DFT results

Compound, Space group, System, Theory, Remark, Result, measured
MgSO4, "I-4, #82", -, OFR2, -, computed minimum direct energy gap 5.747 eV, -
francium copper silver oxide (Fr2CuAgO4), "Amm2, #38", +2% uniaxial strain along [100], DD-r²SCANH, -, computed minimum direct energy gap 4.076 eV, -
ferroelectric LiTaO3, -, -1.6% biaxial strain in the (10-10) plane, HSE06, -, computed minimum direct energy gap 5.492 eV, unstrained LiTaO3 (R3c): smallest direct gap 4.9 eV (298 K)
scandium indium aluminum nitride (Sc2In2Al3N7), "R3m, #160", -, revPBE0, -, computed minimum direct energy gap 3.494 eV, -
Cs2Ag2ZrS3Se, "P1, #1", -, DD-r²SCANH, -, computed minimum direct energy gap 4.136 eV, -
magnesium zinc telluride (Mg2ZnTe3), "P63/mcm, #193", -, HSE06, -, computed minimum direct energy gap 1.532 eV, -
ordered Mg0.5Cd0.5O, "Pmmn, #59", on the lattice of MgZnO2, LDA (VWN), -, computed minimum direct energy gap 2.562 eV, -
FrCsAgTlCl6, "F-43m, #216", -, N12-SX, -, computed minimum direct energy gap 0.534 eV, -
ZnSiO3, "Amm2, #38", -, evGW0@r²SCAN, -, computed minimum direct energy gap 6.170 eV, -
Be6S5O, "P31m, #157", -0.8% biaxial strain in the (0001) plane, DD-r²SCANH, -, computed minimum direct energy gap 5.315 eV, -
Pb3SnSe3Te, "R3m, #160", -2% biaxial strain in the (0001) plane, r2SCAN, -, computed minimum direct energy gap 0.525 eV, -
gallium aluminum nitride (GaAl2N3), "P3m1, #156", -, HSE06, -, computed minimum direct energy gap 4.344 eV, "GaAl2N3 (alloy, P63mc): band gap 4.87 eV (film, optical transmittance and reflectance)"
antifluorite Li2O, -, -1.5% biaxial strain in the (110) plane, HSE06, -, computed minimum direct energy gap 7.279 eV, -
Li2GeSe3, "Imm2, #44", "+2% biaxial strain in the (001) plane, other dimensions held", DD-RSH-CAM, -, computed minimum direct energy gap 2.181 eV, -
ordered In0.5Ga0.5Sb, "R3m, #160", -, HISS, doubtful, computed minimum direct energy gap 0.554 eV, "In0.5Ga0.5Sb (alloy, F-43m): band gap 0.43 eV"
PbHfO3, R3m, "-2.25% biaxial strain in the (0001) plane, other dimensions held", EV93, -, computed minimum direct energy gap 3.435 eV, "unstrained PbHfO3 (perovskite, Pbam): band gap 3.4 eV (optical measurement)"
sodium silver aluminum sulfide (NaAgAl2S4), "I-4, #82", +2% biaxial strain in the (001) plane, PBEsol, -, computed minimum direct energy gap 2.436 eV, -
ordered Cd0.5Hg0.5S, "Pmc21, #26", -, GW (G0W0 from PBEsol), -, computed minimum direct energy gap 0.783 eV, -
Na2SrGeBr6, R3, on the lattice of Na2SrSnBr6, HSE06, -, computed minimum direct energy gap 4.533 eV, -
gold iridium sulfide (AuIrS2), "R-3m, #166", -1% uniaxial strain along [0001], RS-DDH, -, computed minimum direct energy gap 2.202 eV, -
GeS2, "P3121, #152", +0.75% biaxial strain in the (0001) plane, HSE06, -, computed minimum direct energy gap 3.051 eV; strain energy per atom 0.489 meV per atom; average of the two in-plane principal stresses (tension taken as positive) 0.433 GPa, -
ordered Mg0.5Hg0.5O, "R-3m, #166", -, DD-RSH-CAM, -, computed minimum direct energy gap 4.573 eV, -
scandium indium tungsten oxide (ScInW2O8), "P-3m1, #164", -, HSE12s, -, computed minimum direct energy gap 4.920 eV, -
Li2Tl2STe3, "C2, #5", -, HSE06, -, computed minimum direct energy gap 1.346 eV, -